According to HSEsol, Al1 Ga1 N2 [P3m1] has a calculated smallest direct gap of 4.188 eV.

At the DFT-PBEsol level, Hf1 O8 Ti2 V1 [Pm] (uniaxial [100] strain of +0.8%) shows a largest spin moment on one atom of 0.733 μB, an energy relative to the unstrained cell of 0.299 meV/atom and a uniaxial stress, positive in tension of 1.161 GPa.

At the rSCAN level, rock-salt KBr [Fm-3m] (at a pressure of 1 GPa) shows a mean electron mass of 0.37 m_e. When KBr (Fm-3m) at ambient pressure is measured, the electron mass is 0.7 m_e (polaron, cyclotron resonance).

At the MACE-MPA-0 (machine-learned potential) level, As1 W1 [I4_1md] shows a bulk modulus of 206 GPa.

According to DFT-PBE, NiCu2Al [P2/m] (-0.5% biaxial strain in the (001) plane) has a density of states within about 0.2 eV of the Fermi level of 0.451 states/eV per atom, a mean Fermi velocity of 5.351 10⁵ m/s and an energy relative to the unstrained cell of 0.672 meV/atom.

According to rVV10, GeBi2Te4 [R-3m] has a volume of 33.9 Å³/atom. When it is measured, the volume is 29.61 Å³/atom (diffraction).

According to PET-MAD-S 1.6 (machine-learned potential), calcite-type ZnCO3 has a volume of 9.3 Å³/atom. In the lab, it shows a volume of 9.39 Å³/atom (diffraction).

At the DFT (r2SCAN) level, Pt1 Si1 Ti1 [Pnma] ((001) biaxial strain, ε = -0.8%) shows a volume of 14.6 Å³/atom.

According to DFT-PBEsol, Ge5 Si4 Zr1 [Imm2] has a calculated band gap of 0.00 eV.

According to DFT-PBEsol, NbSiC2 [P3m1] (+0.75% uniaxial strain along [1-100]) has a mean transverse strain of -0.182 %.

At the DFT-PBE level, Co1 Fe1 [C2/m] shows a density of 8.360 g/cm³, a mean distance to the nearest neighbour of 2.434 Å, a lattice constant a of 4.916 Å, a lattice constant b of 8.033 Å, a lattice constant c of 4.894 Å and a β of the conventional cell of 109.3 °. Experiment gives Co1 Fe1 (wairauite, Pm-3m) a density of 8.23 g/cm³ (calculated from X-ray cell).

According to GW (G0W0@PBE), zinc-blende ZnSe [F-43m] (+2% biaxial strain in the (001) plane, other dimensions held) has a calculated band gap of 2.11 eV. When unstrained ZnSe (F-43m) is measured, the band gap is 2.6 eV (0 K).

At the DFT-PBE level, ScAlO3 [C2/m] (-1% uniaxial strain along [010]) shows a longest distance from O to its first shell of neighbours of 2.316 Å and a mean transverse strain of 0.190 %.

According to MACE-MPA-0 (machine-learned potential), Si2 Ta1 Zr1 [P4/mmm] has an energy of formation of -0.41 eV/atom.

According to DFT (r2SCAN), a nanosheet of Cd1 O4 Sn3 (lattice parameters set to MgSn3O4 values) (remark: doubtful) has a mean electron mass of 3.34 m_e.

According to GLLB-SC, Ge1 Si5 [P3m1] has a calculated band gap of 0.98 eV.